Computed values

r2SCAN meta-GGA run on rocksaline MoMgN2 finished: mean atomic volume = 9.6 Å^3/atom [experiment: volume = 9.68 Å³/atom (298 K, diffraction)]